First-principles data

anatase-type zirconium(IV) oxide by GW (G0W0 from PBE) → calculated smallest direct gap 5.887 eV [experiment: ZrO2 (monoclinic, P21/c): smallest direct gap 5.3 eV (electron energy loss spectroscopy)]
trigonal InGeO3 [P-31m] by PBEsol → calculated smallest direct gap 1.563 eV
C18H4Br4N4S4 [P-1] by SCAN0 → calculated smallest direct gap 2.965 eV
rhombohedral ordered PbS0.25Te0.75 [R3m] by r2SCAN50 → calculated smallest direct gap 2.755 eV